Zr2AlC MAX phase (P6_3/mmc), B_C center, 1 in 8 / PBEsol / density of states within about 0.4 eV of the Fermi level: 0.488 states/eV per atom
diamond cubic Si (Fd-3m) / rSCAN / highest zone-centre vibration of the computed cell: 518.7 cm⁻¹
Mg2ZnO3 (magnesium zinc oxide) (P-3m1), (10-10) face, 5.2 Å film / HSE06@PBE / computed smallest direct gap: 2.858 eV
AlIn5P2As3Sb (P1) / PET-MAD-S 1.6 (machine-learned potential) / bulk modulus: 58 GPa
(010)-oriented ordered Mg0.25Zn0.75O surface (Amm2), 11.9 Å film / PBE / surface energy: 2.55 J/m²
(010)-oriented Al3PAsSb surface (Cm), 4.1 Å film / revPBE (remark: doubtful: it includes the strain energy of another functional's geometry) / surface energy: 0.48 J/m²
(11-20)-oriented AuAsTe2 surface (P3m1), 9.4 Å film / LDA (remark: doubtful: it includes the strain energy of another functional's geometry) / surface energy: 0.17 J/m²
SnGe2Si9 (P31m) / PBEsol / energy of formation: 0.06 eV per atom
FeB (I41/amd) / PBEsol / volume: 7.8 Å³ per atom [experiment: FeB (Pnma): volume 8.23 Å³/atom (300 K, diffraction)]
CaF2-type nickel disilicide, neutral V_Si center, 24-atom cell / PBE / density of states within about 0.4 eV of the Fermi level: 0.293 states/eV per atom
intermetallic Pt5Rh3 (I4/mmm), neutral V_Rh center (next to 10 Pt and 2 Rh), under -0.5% of biaxial strain in the (001) plane, 32-atom cell, Rh-rich / LDA (remark: doubtful: it includes the strain energy of another functional's geometry) / defect formation energy: 1.17 eV
In2Ga5P7 (indium gallium phosphide) (R3m) / LAK / computed widest gap near the Fermi level: 1.704 eV / computed gap between filled and empty levels: 1.704 eV
NiPt3As8 (nickel platinum arsenide) (R-3) / PET-OMat-S (machine-learned potential) / bulk modulus: 131 GPa
(100)-oriented WGeSi surface (Cmcm), 6.9 Å film / PBEsol / work function: 4.42 eV
ordered Hf0.75Ti0.25O2 (P-43m) / AM05 / computed widest gap near the Fermi level: 3.338 eV / computed gap between filled and empty levels: 3.338 eV
(010)-oriented germanium(IV) selenide surface (Fdd2), 9.8 Å film / PBEsol / ionization potential: 5.73 eV
(100)-oriented intermetallic MnFeNi2 surface (I-4m2), 3.6 Å film / r2SCAN (remark: doubtful) / spin polarisation near the Fermi level: -54.75 %
(11-20)-oriented CdHgSTe surface (P3m1), 6.6 Å film / HSE06 / electron affinity: 3.90 eV
silver hydrogen difluoride (R-3m), neutral F_i center, 52-atom cell / r2SCAN / net spin moment of the cell: 1 μB / largest spin moment on one atom: 0.098 μB
TlBiSeTe (R3m) / PET-OMAD-S (machine-learned potential) / bulk modulus: 35 GPa
Hf2SnS2Se4 (Cm) / AM05 (remark: doubtful) / mean electron mass: 0.60 electron masses
(010)-oriented ordered WSi1.5Ge0.5 surface (Amm2), 4.6 Å film / r2SCAN / surface energy: 2.16 J/m²
Li6VBr8 (lithium vanadium bromide) (Fm-3m) / rSCAN / computed band gap: 2.33 eV
TiNbGe2Si2 (C2) / SevenNet-0 (machine-learned potential) (remark: without LO-TO splitting) / top optical phonon: 288 cm⁻¹